Calculated properties

Sr3Ca3Pt3AgAu2 (C2); HSE06; computed band gap 0.00 eV
Li2TiO3 (lithium metatitanate) (Cmmm); optB86b-vdW; computed band gap 2.08 eV
Zr4ZnAg3In4 (Imm2); r2SCAN; computed band gap 0.00 eV
GaAl3P3Sb (Amm2), on the lattice of GaAl3P3As; r2SCAN; computed band gap 0.50 eV
CdHg5S4Te2 (P3m1), +2% uniaxial strain along [11-20]; HISS; computed band gap 0.00 eV
CaAg2S4 (I41/a); r2SCAN+D3(BJ); computed band gap 0.19 eV
LaIrCo2 (C2/m); PBEsol (remark: doubtful: it relaxed to a cell whose proportions differ from the given one's by over 8%); computed band gap 0.00 eV
MgZn3S2Se2 (Pm); HSE06; computed band gap 2.66 eV
NbRu2Al (Fm-3m), +1.5% biaxial strain in the (001) plane; r2SCAN; computed band gap 0.00 eV
ordered CuIn0.5Ga0.5SeTe (C2), under biaxial strain of +3% in the (001) plane; HSE06; computed band gap 0.80 eV
TiW2C2 (Immm), same cell size and shape as TiV2C2; r2SCAN; computed band gap 0.00 eV
MgZnHfTiN4 (P2/m), +2.4% biaxial strain in the (001) plane; HSE06; computed band gap 1.81 eV
Ba3As2 (tribarium diarsenide) (P-3m1); HSE06; computed band gap 0.88 eV
AlB2P3 (P3m1), uniaxially strained by +1.5% along [0001]; HSEsol; computed band gap 0.57 eV
MgAl2TiO6 (R3), uniaxially strained by -3.6% along [0001]; GW (G0W0@HSE06); computed band gap 6.23 eV
ZrAuAl (F-43m), +2% biaxial strain in the (001) plane; PBEsol; computed band gap 0.33 eV
BeCd4STe4 (Imm2); HSE06; computed band gap 1.45 eV
Ba3P2O2S6 (P-3m1); WC; computed band gap 1.98 eV
Zr2Co3Al (R-3m); HSE06; computed band gap 0.00 eV
cubic antiperovskite Sr3SiO (Pm-3m); HSE06; computed band gap 0.29 eV [observed: Sr3SiO (Pnma): optical gap = 0.84 eV (from a Tauc plot for a direct gap, at room temperature, by diffuse reflectance, on a pressed powder)]
Ga7PSb6 (I-4m2), same cell size and shape as Al7PSb6; HSE06; computed band gap 0.67 eV
MgLaPd2Ge (I-4m2); LDA; computed band gap 0.00 eV
LaSAt (C2/m); rVV10; computed band gap 2.11 eV
HfPtSSe3 (Pm); OFR2; computed band gap 0.41 eV
Rb2Ca2SbBi (P4mm), uniaxially strained by +3% along [100]; HISS+SOC; computed band gap 1.53 eV
Na2Mg2PAs (P4mm); DSH; computed band gap 2.29 eV
BaLa2Cu (P4mm); optPBE-vdW; computed band gap 0.00 eV
Cu2Ga2Se3Te (C2), +1.2% shear strain between [100] and [010]; r2SCAN; computed band gap 0.56 eV
B4 magnesium selenide; MS2; computed band gap 3.39 eV [observed: MgSe (zinc blende, F-43m): band gap = 4.05 eV (300 K)]
Sc2Bi3Sb3S12 (R3); evGW@r2SCAN; computed band gap 3.01 eV
ordered Ba0.5Ca0.5Ga2O4 (Imm2), under an applied pressure of 20 GPa; optB88-vdW; computed band gap 3.64 eV
ordered Al0.5Ga1.5Se2Te (Cm); PBEsol; computed band gap 0.72 eV